Computed values

Within MACE-MPA-0+D3(BJ) (machine-learned potential), Cd3Se2Te in P3m1 (ε_biax = +1% in the (0001) plane) is found to have an average volume per atom of 31.3 Å^3/atom.

Within SevenNet-l3i5 (machine-learned potential), Zr2MoN3 in Immm is found to have an average volume per atom of 11.8 Å^3/atom.

In experiments on Nb4NiSi (P4/mcc), the band gap is 0 eV (a metal, no gap). Within PBE, Nb4NiSi in P4/mcc is found to have a calculated bandgap of 0.00 eV.

LiZn2O3 in C2/c (-0.8% uniaxial strain parallel to [010]) was studied in r2SCAN+D3(BJ) (remark: doubtful), where its average DOS within approximately ±0.4 eV of the Fermi level equals 0.563 states/eV per atom.

Within PBEsol, ordered W0.5Mo0.5N in P-6m2 (ε_biax = +2.4% in the (0001) plane) is found to have a (0001) out-of-plane strain of -1.298 %.

MoRu in P-6m2 (ε_biax = -1.2% in the (0001) plane) was studied in PBEsol (remark: without LO-TO splitting), where its maximum zone-center phonon frequency (no LO-TO splitting) equals 164 1/cm.

As measured, unstrained CdS (hexagonal, P63mc) has an electron mass of 0.21 m_e. wurtzite cadmium sulfide in P6_3mc (ε_biax = +2.4% in the (11-20) plane) was studied in LDA, where its average electron effective mass equals 0.11 mₑ.

GeMgO2 in P21/m was studied in PBE+D3(BJ), where its speed of sound (shear waves, polycrystal) equals 2.620 km/s and its Debye temperature from elastic wave velocities equals 364.4 K.

W2SnMoSe4Te4 in Cm was studied in r2SCAN+rVV10, where its average DOS within approximately ±0.4 eV of the Fermi level equals 0.216 states/eV per atom.

Within rev-vdW-DF2, ordered W0.5Mo0.5Te2 in P-6m2 is found to have an average volume per atom of 25.4 Å^3/atom.

Within LDA, sinoite (disilicon dinitride oxide) (+2% uniaxial strain parallel to [100]) (remark: without LO-TO splitting) is found to have a maximum zone-center phonon frequency (no LO-TO splitting) of 1049 1/cm.

Experiment gives PbSb2O6 (P-31m) a volume of 14.54 Å³/atom (diffraction). Within PBE, PbSb2O6 in P-31m is found to have an average volume per atom of 15.3 Å^3/atom.